First-principles data

## Cu2CdTiS4 (I-42m, #121)
r2SCAN meta-GGA results
V/N: 20.1 A^3/atom

## SrZrSO6 (P312, #149)
r2SCAN meta-GGA results
V/N: 13.1 A^3/atom

## NbCuNi6 (Cmmm, #65), at a pressure of 4 GPa
r2SCAN meta-GGA results
V/N: 11.2 A^3/atom

## SrO2 (Cmcm, #63)
MACE-MPA-0 (machine-learned potential) results
remark: doubtful: it relaxed to a cell whose proportions differ from the given one's by over 8%
V/N: 17.5 A^3/atom
expt.: SrO2 (I4/mmm): volume = 13.76 Å³/atom (diffraction)